Computed values

Q: What does r2SCAN+rVV10 give for ZrSe$_2$S (P2$_1$/m)?
A: The E$_{form}$ is -1.33 eV atom⁻¹.

Q: What does r2SCAN+rVV10 give for GaGeAs (Imm2)?
A: The theoretical density is 5.31 g/cm3, the energy relative to competing phases is 54 meV/atom and the energy of cohesion is 3.62 eV atom⁻¹.

Q: What does DFT-r2SCAN give for pseudocubic Si$_3$P$_4$ (P$\bar{4}$3m)?
A: The magnetization M is 0.00 μB/atom.

Q: What does derived from r2SCAN and from AFQMC on cohesion (with the RPA's size correction) give for GaSiO$_3$ (P$\bar{3}$1m)?
A: The AFQMC cohesive energy density is 0.498 eV/Å³.

Q: What does DFT-HSE06 give for Cu$_2$B$_2$Te$_3$S (C2)?
A: The theoretical energy band gap is 1.63 eV.

Q: What does DFT-r2SCAN give for YAl$_3$N$_4$ (P$\bar{4}$3m)?
A: The modulus of rigidity (G) is 67 GPa and the Young modulus is 179 GPa.

Q: What does DFT-r2SCAN give for CeNi4Ga (Cmmm)?
A: The atomic volume is 14.0 Å³/atom.

Q: What does r2SCAN+DMFT at 600 K with a fixed double counting, paramagnetic give for HfNbInC (P63mc) (double counting: fixed, bands: r2scan, kelvin: 600)?
A: The paramagnetic DMFT band gap is 0.0 eV, the DMFT mass renormalization is 1.05, the Sommerfeld constant per formula unit calculated within DMFT is 2.7 mJ/(mol K²), the maximum single-axis long-lived local moment of the paramagnetic phase from DMFT is 0.08 Bohr magnetons and the largest equal-time local moment along one axis in DMFT is 1.69 Bohr magnetons.

Task: estimate the DFT-r2SCAN result for GdNi$_3$Al$_9$ (R32).
Answer: modulus of rigidity (G) 86 GPa and Young modulus 205 GPa

Task: estimate the DFT-r2SCAN result for the (22$\bar{1}$) surface of ZnBe$_2$Te$_3$ (Cc).
Answer: specific surface energy 0.53 J/m²

Measurements on TiNi (P21/m) find a volume of 13.64 Å³/atom (diffraction).
Q: What does DFT-r2SCAN give for TiNi (I4/mmm)?
A: The atomic volume is 13.4 Å³/atom.

Q: What does DFT-r2SCAN give for C14 WFe$_2$?
A: The magnetization M is 1.73 μB/atom.

Q: What does DFT-r2SCAN give for Mo3NiB3 (Cmcm)?
A: The magnetization M is 0.00 μB/atom.

Task: estimate the DFT-PBEsol result for Nb$_4$FeP (P4/mcc).
Answer: bulk modulus 210 GPa

Experiment gives CdSiP2 (I-42d) a formation enthalpy of -108.8 kJ/mol, or -0.2819 eV/atom.
Task: estimate the DFT-r2SCAN result for CdSiP2 (I-42d).
Answer: E$_{form}$ -0.29 eV atom⁻¹

Task: estimate the DFT-r2SCAN result for SrNiH$_6$ (R$\bar{3}$m).
Answer: first-step weight loss due to H$_2$ release 1.32 %

Task: estimate the DFT-r2SCAN result for CaPtGa$_2$ (Cmcm).
Answer: atomic volume 19.1 Å³/atom

Task: estimate the DFT-HSE06 result for PbCrO(BO$_3$) (Pnma).
Answer: theoretical smallest direct band-gap energy E$_g$,dir 3.62 eV, theoretical density 6.45 g/cm3 and energy relative to competing phases -24 meV/atom

Q: What does GW (G0W0@HSE06) give for Ba$_3$PbCl$_4$F$_4$ (P4mm)?
A: The theoretical energy band gap is 7.11 eV.

Task: estimate the r2SCAN+rVV10 result for MgHgZn2Te4 (I-42m).
Answer: magnetization M 0.00 μB/atom

Task: estimate the PBEsol+DMFT at 600 K with a fixed double counting, paramagnetic result for Mn$_2$ZnN (Cmcm) (double counting: fixed, bands: pbesol, kelvin: 600).
Answer: paramagnetic DMFT band gap 0.0 eV, long-time local moment from DMFT 2.94 Bohr magnetons and largest equal-time local moment along one axis in DMFT 3.29 Bohr magnetons

Q: What does DFT-r2SCAN give for antiperovskite Y$_3$TlC (Pm$\bar{3}$m)?
A: The E$_{form}$ is -0.64 eV atom⁻¹.

Q: What does AMSET (on r2SCAN's bands) give for Li$_2$TeS$_3$ (P2$_1$/c)?
A: The electron mobility μ$_n$ in the solar cell is 74.5 cm²/(V s) and the μ$_h$ in the photovoltaic cell is 55.4 cm²/(V s).

Task: estimate the DFT-r2SCAN result for the (10$\bar{1}$4) surface of Ca$_3$YNi$_8$ (R3m).
Answer: specific surface energy 1.34 J/m²

Q: What does DFT-r2SCAN give for Sc$_5$AsSe$_4$ (Immm)?
A: The atomic volume is 20.4 Å³/atom.

Task: estimate the DFT-r2SCAN result for antiperovskite Sr$_3$PN (Pm$\bar{3}$m).
Answer: atomic volume 25.8 Å³/atom

Task: estimate the DFT-r2SCAN result for In$_2$GeSe (I$\bar{4}$2d).
Answer: modulus of rigidity (G) 22 GPa and Young modulus 57 GPa

Task: estimate the DFT-r2SCAN result for the (211) surface of MnIn$_4$ (Im$\bar{3}$m).
Answer: specific surface energy 0.68 J/m²

Q: What does DFT-r2SCAN give for the (10$\bar{1}$0) surface of Ti$_2$Ni$_3$Zn (P$\bar{3}$m1)?
A: The specific surface energy is 2.12 J/m².

Q: What does DFT-r2SCAN give for TiAl$_3$C$_3$ (P6$_3$/mmc)?
A: The modulus of rigidity (G) is 146 GPa and the Young modulus is 350 GPa.

Q: What does r2SCAN+rVV10 give for Ge$_3$Se$_4$ (I222)?
A: The theoretical density is 4.75 g/cm3 and the energy of cohesion is 3.43 eV atom⁻¹.

Q: What does PBEsol+DMFT at 600 K with a fixed double counting, paramagnetic give for Mn$_4$Co$_5$Ga (R$\bar{3}$m) (double counting: fixed, bands: pbesol, kelvin: 600)?
A: The paramagnetic DMFT band gap is 0.0 eV, the maximum single-axis long-lived local moment of the paramagnetic phase from DMFT is 3.37 Bohr magnetons and the largest equal-time local moment along one axis in DMFT is 3.57 Bohr magnetons.